{"compound": "NbNiP2", "space_group": "Pnma", "method": "DFT (PBE)", "volume [Å³ per atom]": 13.8, "experiment": "volume 13.78 Å³/atom (diffraction)"}
{"compound": "BaLa2CuO5", "space_group": "P4/mbm", "method": "r2SCAN meta-GGA", "formation energy [eV per atom]": -2.88}